DFT results

At the HSE level, monoclinic Ag₂HgGeS₂Te₂ (space group C2) (-4.5% uniaxial strain along [010], other dimensions held) shows a theoretical smallest direct gap of 0.944 eV.
According to r²SCAN, KNaMgTe2 (space group I-4m2) has a mean electron mass of 0.23 electron masses.
At the r²SCAN+SOC level, Zr4Ti4SiGe3 (space group I4mm) shows an energy of formation of -0.82 eV per atom.
According to r²SCAN, gamma''-NbNi3 (space group I4/mmm) has a volume of 12.1 Å³ per atom. Experiment gives NbNi3 (I4/mmm) a volume of 12.14 Å³/atom (diffraction).
At the optB88-vdW level, monoclinic tungsten aluminum sulfide (WAlS₄) (space group C2/m) shows a density of states within about 0.4 eV of the Fermi level of 0.181 states/eV per atom.
At the PET-MAD-S 1.6 (machine-learned potential) level, Rb2KCl3 (space group P-3m1) (remark: without LO-TO splitting) shows a top optical phonon of 171 cm⁻¹.
At the r²SCAN50 level, Au2Al2SSe3 (space group C2) shows a volume of 23.0 Å³ per atom.
At the BEEF-vdW level, monoclinic tin selenide (Sn₂Se₃) (space group C2/m) shows a density of states within about 0.4 eV of the Fermi level of 0.522 states/eV per atom.
At the r²SCAN level, trigonal Ti₃S₂Se₄ (space group P3m1) (-0.5% biaxial strain in the (0001) plane) shows a density of states within about 0.2 eV of the Fermi level of 0.207 states/eV per atom.
According to GAM, tetragonal zinc lead phosphide (ZnPbP₂) (space group I4̄2d) (remark: without LO-TO splitting) has a top optical phonon of 308 cm⁻¹.
According to r²SCAN, NbCu2 (space group P6/mmm) (on the lattice of NbAu2) has a density of states within about 0.2 eV of the Fermi level of 0.367 states/eV per atom, a mean Fermi velocity of 4.221 10⁵ m/s, a Drude plasma energy (mean over directions) of 3.841 eV, a Drude plasma energy (in the basal plane) of 1.911 eV, a Drude plasma energy (along c) of 6.079 eV and a resistivity times mean free path, ρλ (mean over directions) of 21.51 10⁻¹⁶ Ω m².
According to r²SCAN, monoclinic Ba₃NF₃ (space group P2₁/m) (remark: without LO-TO splitting) has a top optical phonon of 379 cm⁻¹.
According to HSE, monoclinic CdHgZn₂TeSe₃ (space group Cm) has a theoretical band gap of 1.15 eV.
According to evGW0@r²SCAN, orthorhombic Ag₂GeTe₂S (space group Cmc2₁) has a theoretical band gap of 0.68 eV.
According to SCAN+rVV10, Al3InS6 (space group Cm) (+2% biaxial strain in the (001) plane) has a theoretical band gap of 2.97 eV.
According to rev-vdW-DF2, rhombohedral Bi₂S₂Se (space group R3̄m) (+1.6% uniaxial strain along [1-100]) has an energy relative to the unstrained cell of 1.346 meV/atom and a uniaxial stress, positive in tension of 0.993 GPa.
At the r²SCAN+D3(BJ)-ATM level, rhombohedral ordered In₁.₅Ga₀.₅Te₃ (space group R3) shows an energy of formation of -0.29 eV per atom.
According to HSE, monoclinic manganese cobalt phosphide (MnCoP₄) (space group P2/m) (on the lattice of MnRuP4) has a density of states within about 0.2 eV of the Fermi level of 0.086 states/eV per atom, a spin polarisation near the Fermi level of -48.60 % and a largest spin moment on one atom of 0.986 μB.
According to r²SCAN, tetragonal Hf-Pt-Co compound Hf₄PtCo (space group P4/mmm) (remark: without LO-TO splitting) has a top optical phonon of 177 cm⁻¹.
At the HISS level, monoclinic Cd₃HgS₃Te (space group Pc) shows a mean electron mass of 0.14 electron masses.
At the HSE12s level, Ti2SnC (space group R3m) shows a density of states within about 0.2 eV of the Fermi level of 0.306 states/eV per atom and a mean Fermi velocity of 6.507 10⁵ m/s.
According to SOGGA, HfTi3N4 (space group Pm-3m) has an energy of formation of -1.93 eV per atom.
According to PBEsol+DMFT, orthorhombic MnInNO (space group Pmc2₁) (on the lattice of MgInNO) (remark: doubtful: the run may have ended in a false, metastable or unconverged electronic or spin state) has a theoretical band gap of 0.00 eV.
At the RPA@r²SCAN level, body-centered cubic Pb (remark: doubtful: it includes the strain energy of another functional's geometry) shows an energy relative to the fcc structure of 58.12 meV/atom.